Simulation summary

Calculations on Ti$_3$MoIr$_2$ (space group Cmmm) with r2SCAN+rVV10+SOC yield a formation energy from the elements of -0.8 eV/atom.
Calculations on Pb3Bi2Te6 (space group R-3m) with DFT (LDA) yield a second-order elastic constant C$_{13}$ of 31.99 GPa, a second-order elastic constant C$_{33}$ of 59.16 GPa, a second-order elastic constant C$_{44}$ of 41.47 GPa and a Hill-averaged Poisson ratio of 0.242.
With vdW-DF-cx, we obtain for body-centered cubic Mo (-0.8% (110) biaxial strain) a mean density of states in a window of roughly ±0.2 eV centred on E$_F$ of 0.634 states/eV per atom, an average band velocity magnitude at E$_F$ of 7.968 10⁵ m/s, a directionally averaged bare plasma frequency of 8.900 eV, a direction-averaged resistivity scaling figure of merit (ρ$_{0λ}$) of 5.806 10⁻¹⁶ Ω m², an elastic strain energy of 3.323 meV per atom and an avg. in-plane stress (+ = tension) of -4.031 GPa. Experimentally, Mo (Im-3m) has a product of resistivity and mean free path of 6.2 10⁻¹⁶ Ω m² (film, 295 K, by Fuchs' model, Fuchs-Sondheimer fit of resistivity against thickness). Experimentally, unstrained Mo (Im-3m) has a plasma energy of 7.5 eV.
Calculations on L12 TiRh$_3$ with PET-OMAD-S (machine-learned potential) yield a cell volume per atom of 14 Å3/atom. In the lab, TiRh3 (Pm-3m) shows a volume of 13.96 Å³/atom (diffraction).